{"compound": "Cl1 Cu1 F1 H1", "space_group": "#160", "system": "-1% biaxial strain in the (0001) plane", "method": "r2SCAN+D4", "volume [Å³/atom]": 17}
{"compound": "Nb2 O10 Sb1 V1", "space_group": "#6", "method": "PET-OMAD-S (machine-learned potential)", "volume [Å³/atom]": 13}
{"compound": "YAl4N5", "space_group": "I4/m", "method": "LDA", "volume [Å³/atom]": 9}
{"compound": "ordered GeS0.5Te0.5", "space_group": "#8", "system": "at 6 GPa", "method": "r2SCAN", "volume [Å³/atom]": 22}
{"compound": "Sr2TiSnO6", "space_group": "I4/m", "system": "+2.4% biaxial strain in the (001) plane", "method": "optB88-vdW", "volume [Å³/atom]": 13}
{"compound": "As3 Ga6 P2 Sb1", "space_group": "#156", "method": "r2SCAN", "volume [Å³/atom]": 19}
{"compound": "Cu2O", "space_group": "Pn-3m", "method": "r2SCAN", "volume [Å³/atom]": 13, "lab value": "volume = 12.97 Å³/atom (diffraction)"}
{"compound": "TaNbN2", "space_group": "Pmmn", "method": "r2SCAN+rVV10", "volume [Å³/atom]": 11}
{"compound": "alpha-cristobalite silicon dioxide", "system": "at 2.5 GPa", "method": "PET-MAD-S 1.6 (machine-learned potential)", "volume [Å³/atom]": 13, "lab value": "SiO2 (P41212) at ambient pressure: volume = 14.27 Å³/atom (296 K, diffraction)"}
{"compound": "La2CoZrO6", "space_group": "P4/mmm", "method": "PBEsol", "volume [Å³/atom]": 13}
{"compound": "ordered Ga0.5Al0.5As0.5Sb0.5", "space_group": "#160", "method": "PBE", "volume [Å³/atom]": 27}
{"compound": "Ge1 N4 Si2", "space_group": "#160", "system": "at 7.5 GPa", "method": "LDA", "volume [Å³/atom]": 8}